DFT results

## germanium(IV) oxide [I4/m, No. 87], substitutional vanadium on the Ge site, 25% V
r2SCAN50 results
remark: doubtful
calculated largest eigenvalue gap in the neighborhood of the Fermi level: 6.096 eV
experiment: undoped GeO2 (rutile, P42/mnm): band gap 4.68 eV (10 K, optical absorption)

## chalcopyrite magnesium silicon arsenide [I4̄2d, No. 122], Cr_Si defect, 1 in 16
r2SCAN results
calculated largest eigenvalue gap in the neighborhood of the Fermi level: 0.911 eV
calculated HOMO-LUMO gap: 0.911 eV
experiment: undoped MgSiAs2 (I-42d): band gap 1.83 eV